First-principles data

| crystal | space group | system | functional | remark | electron affinity [eV] | measured |
|---|---|---|---|---|---|---|
| rubidium potassium copper oxide RbKCu2O4 | Amm2, no. 38 | (010) slab, 7.0 Å film | PW91 | - | 3.56 | - |
| In4Se3S | Cm | sheet, 2 layers | PBE+D3(BJ) | doubtful | 4.55 | - |
| Mo2S3Se | P21/m | sheet, 2 layers | HSE06 hybrid DFT | - | 4.28 | - |
| In2GaAsP2 | Cc | (010) surface, 6.2 Å film | r2SCAN meta-GGA | - | 4.68 | - |
| yellow TlI | - | atomically thin sheet, 2 layers | r2SCAN meta-GGA | - | 2.57 | TlI (Cmcm): electron affinity = 3 eV (p-type) |
| ordered Mg0.8Zn0.2S(100) surface | C2/m, no. 12 | 5.3 Å film | vdW-DF-cx | - | 3.36 | - |
| sphalerite (ZnS) | - | (110) slab, 11.4 Å film | PBE0@PBE | - | 2.94 | electron affinity = 3.8 eV ((110) face, photoemission ionisation energy minus band gap) |
| calcium copper phosphide CaCuP | P6_3/mmc, no. 194 | (11-20) slab, 4.0 Å film | r2SCAN meta-GGA | - | 2.69 | - |